BaCuHg2F8 in P-1, triclinic by r2SCAN+U => net moment 0.00 μB/atom
Rb2Ag2HfSe4 in C222, orthorhombic by r2SCAN+rVV10 => mean electron mass 0.36 m_e
Tl3AgCr4O14 in C2/c, monoclinic by r2SCAN shifted to the HSE06 gap => refractive index at 589 nm (at 15° from c) 2.32, refractive index at 589 nm (along b) 2.41, refractive index at 589 nm (at 32° from a) 2.66
Ba4Pt3 in I-43d, cubic by r2SCAN meta-GGA => interband ε2 (3 eV) 7.5, interband ε2 (5 eV) 4.9
BaC4O4 in I4/mcm, tetragonal by r2SCAN meta-GGA => mean electron mass 4.30 m_e
Sr5Ca in Pmmn by r2SCAN meta-GGA => states at the Fermi level 0.87 per eV per atom
LaAg2Zn in Fm-3m, cubic by r2SCAN meta-GGA => wavelength (dip in reflectance) 440 nm, reflectance (dip in reflectance) 35 %
Ni5Pd in Pmmn, orthorhombic by r2SCAN meta-GGA => nearest neighbours (Ni–Ni) 2.44 Å, nearest neighbours (Ni–Pd) 2.53 Å
VWN in P4/nmm by HSE06 hybrid DFT => theoretical band gap with spin-orbit coupling 0.00 eV
TiIrCuAl in F-43m, cubic by r2SCAN meta-GGA (remark: metallic, and in good metals electrons carry most of the heat) => electronic thermal conductivity by Wiedemann Franz at 300 K 12 W/(m K), bulk over shear modulus 3.07, longitudinal sound speed 5.34 km/s, transverse sound speed 2.54 km/s, mean sound speed 2.86 km/s, Debye temperature 354 K, minimum lattice thermal conductivity 1.0 W/(m K)
Fe(SO4)2 in C2/m, monoclinic by r2SCAN+U+rVV10 => Neel temperature 18 K, mean field temperature 51 K, Curie Weiss temperature -50 K, magnon bandwidth 6.6 meV, fastest magnon speed 4.4 km/s, slowest magnon speed 0.89 km/s
La4GaPS2 in P2/m, monoclinic by r2SCAN+rVV10 => resistivity times mean free path along worst axis 51.2 ×10⁻¹⁶ Ω m²
OsAl in Pm-3m, cubic by r2SCAN meta-GGA => interband ε2 (0.5 eV) 14, interband ε2 (0.75 eV) 4.9, interband ε2 (1 eV) 2.8, interband ε2 (1.25 eV) 2.1, interband ε2 (1.5 eV) 1.8, interband ε2 (2 eV) 1.3
ZrVPd6 in P4/mmm, tetragonal by r2SCAN meta-GGA => states at the Fermi level per eV per atom of its element (Zr 4d) 0.23, states at the Fermi level per eV per atom of its element (V 3d) 0.91, states at the Fermi level per eV per atom of its element (Pd 4d) 0.084
Pb2ZrTiO6 in R3m, rhombohedral by r2SCAN shifted to the HSE06 gap => refractive index at 589 nm (across c) 2.51, refractive index at 589 nm (along c) 2.44; vs lab value: PbZr0.5Ti0.5O3 (alloy, P4mm): refractive index 2.54 (film, ellipsometry at 633 nm)
TlMoF4 in C2/c, monoclinic by HSE06 hybrid DFT => sizes of the largest moments within atomic spheres (Mo) 1.71 μB